Calculated properties

CuSeF (P-1); DFT (r2SCAN); volume per atom: 16.1 Å³/atom
Nb7Bi (Im-3m); DFT (r2SCAN); volume per atom: 18.7 Å³/atom
Nd3Dy3Pb2C2 (R-3m); DFT (r2SCAN); volume per atom: 25.1 Å³/atom
La2NbRh3Be12 (P6/mmm); DFT (r2SCAN); volume per atom: 12.2 Å³/atom
CuIn2AlO5 (P-6m2); DFT (r2SCAN); volume per atom: 12.1 Å³/atom
Nb2Cu (P4/nmm); DFT (r2SCAN); volume per atom: 16.1 Å³/atom
Pb4Sn2TaAsO13 (C2); r2SCANh; volume per atom: 13.6 Å³/atom
YSe2 (yttrium diselenide) (P4/nmm); vdW-DF-cx; volume per atom: 22.4 Å³/atom
MgTi2N3 (Immm); DFT (r2SCAN); volume per atom: 9.6 Å³/atom
HgZn10Tl (I41/amd); DFT (PBEsol); volume per atom: 16.4 Å³/atom
Ga2Te5 (digallium pentatelluride) (P4/mcc); r2SCAN+rVV10; volume per atom: 32.4 Å³/atom
CaSn(CO3)2 (P1); hybrid DFT (HSE06); volume per atom: 13.0 Å³/atom
TaSi (Cmcm); DFT (r2SCAN); volume per atom: 15.1 Å³/atom
LaPd (Pm-3m); DFT (r2SCAN); volume per atom: 24.7 Å³/atom
Ca2PrAs2Br (P-3m1); r2SCAN+rVV10; volume per atom: 27.9 Å³/atom
V2W3Si3C (P63/mcm); DFT (r2SCAN); volume per atom: 12.7 Å³/atom
delafossite copper(I) ferrite; r2SCAN+U+rVV10; volume per atom: 11.3 Å³/atom; vs experiment: volume = 11.41 Å³/atom (diffraction)
Cu5Si (pentacopper silicide) (P-62m); DFT (r2SCAN); volume per atom: 11.5 Å³/atom
In3Te4 (R-3m); optB86b-vdW; volume per atom: 35.6 Å³/atom
Cu2S (P43212); DFT (r2SCAN); volume per atom: 14.5 Å³/atom; vs experiment: volume = 15.02 Å³/atom (diffraction)
Tl4Si2Te5Se (P-1); r2SCAN+rVV10; volume per atom: 31.8 Å³/atom
AsOCl (arsenic(III) oxychloride) (P212121); r2SCAN+D4; volume per atom: 22.4 Å³/atom
calcium metagermanate wollastonite; r2SCANh; volume per atom: 14.4 Å³/atom; vs experiment: volume = 14.31 Å³/atom (diffraction)
SiO2 (silicon dioxide) (C2/m); DFT (r2SCAN); volume per atom: 11.9 Å³/atom; vs experiment: SiO2 (P3121): volume = 12.56 Å³/atom (diffraction)
Y3InTe6 (Cmc21); DFT (r2SCAN); volume per atom: 33.6 Å³/atom
Co2Ni3As2 (Ibam); DFT (r2SCAN); volume per atom: 11.6 Å³/atom
Cd3Sb2O8 (I41/a); DFT (r2SCAN); volume per atom: 12.9 Å³/atom
1T-iridium ditelluride; r2SCAN+D4; volume per atom: 24.4 Å³/atom; vs experiment: IrTe2 (C2): volume = 23.77 Å³/atom (100 K, diffraction)
Cu2Ge2HI3 (P3m1); HSE06+D3; volume per atom: 24.7 Å³/atom
Pt2Ag4Ga (I4/mmm); DFT (r2SCAN); volume per atom: 16.2 Å³/atom
LuGa(BO3)2 (R-3); r2SCANh; volume per atom: 9.8 Å³/atom
CrAl4 (Im-3m); DFT (PBEsol); volume per atom: 18.0 Å³/atom